Calculated properties

[r2SCAN+rVV10] tetragonal yttrium niobate (#88) (remark: doubtful: it includes the strain energy of another functional's geometry): formation enthalpy = -3.46 eV per atom
[PET-OMat-S+D3(BJ) (machine-learned potential)] In2Ga2AsSb3 (Cm), +0.5% biaxial strain in the (001) plane: cell volume per atom = 30.4 Å³/atom
[r²SCAN] gamma-TiAl (P4/mmm), +2.4% biaxial strain in the (100) plane: lowest zone-center optical phonon frequency (negative if imaginary) = 259.9 1/cm
[vdW-DF] BN (boron nitride) (#187): cell volume per atom = 9.5 Å³/atom; vs experiment: BN (F-43m): volume = 5.91 Å³/atom (diffraction)
[PBEsol] PbVGe2 (P-4m2), on the lattice of PbSiGe2: magnetic moment = 0.16 Bohr magnetons per atom
[r²SCAN] cubic perovskite CsCdF3 (Pm-3m), +2% biaxial strain in the (001) plane: lowest zone-center optical phonon frequency (negative if imaginary) = 77.49 1/cm
[LDA] Mn₂SeTe (#187), (112̄0)-plane biaxial strain: -1%: magnetic moment = 0.00 Bohr magnetons per atom
[PBE] body-centered cubic potassium: calculated density = 0.904 g cm⁻³; vs experiment: density = 0.86 g/cm³ (cubic, 293 K)
[PBE] rock-salt lead telluride: lattice parameter a = 6.569 Å, calculated density = 7.846 g cm⁻³, mean nearest-neighbour (NN) spacing = 3.284 Å; vs experiment: a = 6.452 Å (300 K), density = 8.16 g/cm³ (300 K)
[HSE06] WSeTe (#160): calculated band gap E_g = 1.15 eV
[PET-OMat-S (machine-learned potential)] CuBr (copper(I) bromide) (#216), in the CuCl lattice: polycrystalline longitudinal sound velocity = 4.066 km/s, transverse acoustic velocity v_T in polycrystalline form = 0.649 km/s, Debye temperature from elastic constants = 81.84 K; vs experiment: unstrained CuBr (F-43m): longitudinal speed of sound = 3.33 km/s (single crystal, low temperature, resonant Brillouin scattering), Debye temperature = 207 K (300 K)
[RPBE] WS₃ (tungsten trisulfide) (#130): calculated band gap E_g = 0.99 eV
[LDA] MgSc2Ga2 (P4/mbm), +0.5% biaxial strain in the (001) plane: density of states within about 0.2 eV of the Fermi energy = 0.715 states/eV per atom
[PET-OMAD-S (machine-learned potential)] HfZr₃ (#194), +1.6% biaxial strain in (0001), no Poisson relaxation: elastic strain energy = 6.947 meV atom⁻¹, average in-plane normal stress (+ tensile, − compressive) = 3.062 GPa
[PBE] cubic perovskite BaRuO3 (Pm-3m): electron spin polarization in an energy window around E_F = -6.03 %
[LDA] NaFeAs (sodium iron arsenide) (#129) (remark: doubtful): density of states within about 0.2 eV of the Fermi energy = 0.507 states/eV per atom
[PBE] InAg₄Cd₂Sn (#166): cell volume per atom = 20.7 Å³/atom
[PBE] Pb2CuCdO4 (P4/mmm): density of states within about 0.2 eV of the Fermi energy = 0.105 states/eV per atom
[SCAN] YInGa₂O₆ (#164): average electron effective mass = 0.31 m_e
[rigid-ion Morse (force field)] CaSrSn₂O₆ (#123), pressure: 8 GPa: lowest zone-center optical phonon frequency (negative if imaginary) = -179.9 1/cm
[PET-OMat-S (machine-learned potential)] SiGe (#8), uniaxial strain ε = -3% along [100]: cell volume per atom = 23.3 Å³/atom
[PBEsol] Rh (rhodium) (remark: doubtful): compression modulus = 296 GPa; vs experiment: bulk modulus = 269 GPa
[PBE] TiNiP (#62): formation enthalpy = -1.08 eV per atom
[vdW-DF-C09] MgCl₂ (magnesium chloride) (#58): cell volume per atom = 21.4 Å³/atom; vs experiment: MgCl2 (P-3m1): volume = 22.68 Å³/atom (diffraction)